First-principles data

With DFT (PBEsol), we obtain for AuCrTe₂ [#166] a bulk modulus of 51 GPa.
With hybrid DFT (HSE06), we obtain for La₄CoBi₂ [#139] a computed bandgap of 0.00 eV.
Calculations on CsMnF4 [P4/n] with r²SCAN+rVV10 yield a maximum atom-resolved spin moment of 3.430 μB. When CsMnF4 (P4/n) is measured, the ordered moment is 4 μB (for Mn, 2.2 K, neutron powder diffraction).
With DFT (PBEsol), we obtain for Be₃ZnTe₃S [#160] a bulk modulus of 64 GPa.
Calculations on Ga₂Al₂P₃Sb [#6] with DFT (r2SCAN) yield a cell length a of 5.625 Å, a b-axis lattice constant of 3.979 Å and a c-axis lattice parameter of 7.968 Å.
With DFT (r2SCAN), we obtain for the (0 1 0) facet of LaCrOSe₂ [#12] (5.8 Å film) an ionisation energy of 3.48 eV.
Calculations on a neutral C interstitial in Mg5Rh6Sn [C2/m] (36-atom cell, from the pure elements) with rev-vdW-DF2 (remark: doubtful: it includes the strain energy of another functional's geometry) yield a formation enthalpy of 2.18 eV.
Calculations on Mg₃Au₂Zn [#123] with DFT (r2SCAN) yield an average DOS within approximately ±0.4 eV of the Fermi level of 0.271 states/eV per atom.